| Crystal | Space group | System | Functional | Remark | Result | experiment |
|---|---|---|---|---|---|---|
| Si$_2$CGe | R3m | phosphorus substitutional on carbon, substituted fraction x = 1/7 | TPSS | doubtful: it includes the strain energy of another functional's geometry | ΔE$_{sub}$ -0.71 eV | - |
| Al3As2Sb | P3m1 | - | DFT-HSE06 | - | computed energy band gap 1.43 eV | - |
| WSSe | P$\bar{3}$m1 | isolated sheet, 4-layer stack | WC | - | computed minimum direct band gap 1.715 eV | WSSe (alloy, P63/mmc): optical gap 1.77 eV (1 layer, micro-photoluminescence peak) |
| (110)-oriented fluorite CdF$_2$ surface | Fm$\bar{3}$m | 5.6 Å slab | DFT-PBE | - | EA 4.21 eV | CdF2 (fluorite, Fm-3m): electron affinity 4 eV (single crystal, photoemission yield) |
| scandium aluminum gallium arsenide (ScAl$_2$Ga$_3$As$_6$) | P31m | - | PET-MAD-S 1.6 (machine-learned potential) | - | modulus of rigidity (Hill average) 28.14 GPa; VRH Young's modulus 73.73 GPa; largest normal-mode wavenumber at the simulation cell's Brillouin-zone center 353.3 cm-1; energy relative to the composition-weighted average of AlGaAs$_2$ and ScGaAs$_2$ in their P3m1 forms 13.22 meV per atom | - |
| (11$\bar{2}$0)-oriented AlB2-type HfB$_2$ surface | P6/mmm | 7.8 Å slab | DFT (LDA) | - | work function φ 4.53 eV | HfB2 (P6/mmm): work function 3.83 eV |
| SnSiGe$_2$ | C2/m | - | AM05 | doubtful: it includes the strain energy of another functional's geometry | ΔE$_f$ 0.07 eV/atom | - |
| cubic KBH$_4$ | F$\bar{4}$3m | - | DFT-r2SCAN | - | computed minimum direct band gap 6.805 eV | - |
| Ag-Al compound Ag$_3$Al | Pmmn | (100) facet, 6.9 Å slab | DFT-r2SCAN | - | nearest-neighbor distance averaged over all atoms 2.825 Å; z$_{max}$ − z$_{min}$ of the slab's atomic positions 4.732 Å; separation of the closest pair of atoms 2.800 Å | - |
| tantalum carbide (TaC) | F$\bar{4}$3m | (110) facet, 8.4 Å slab | DFT (LDA) | - | surface formation energy 2.60 J m⁻² | TaC (phase not stated): mean surface energy 1.29 J/m² (1373 K) |
| Ca-Zn compound CaZn$_5$ | P6/mmm | - | MACE-MPA-0 (machine-learned potential) | - | ΔE$_f$ -0.23 eV/atom | formation enthalpy -33 kcal/mol, or -0.239 eV/atom (hexagonal, 298 K) |
| strontium zirconium titanium oxide (Sr$_2$ZrTiO$_6$) | I4/m | niobium substitutional on zirconium, substituted fraction x = 1/4 | DFT-PBEsol | - | unit cell dimension a 5.594 Å; c lattice constant 8.045 Å; average distance from the dopant site to its 6 nearest neighbors 1.998 Å; ΔV/V (per-atom volumes) -0.698 % | - |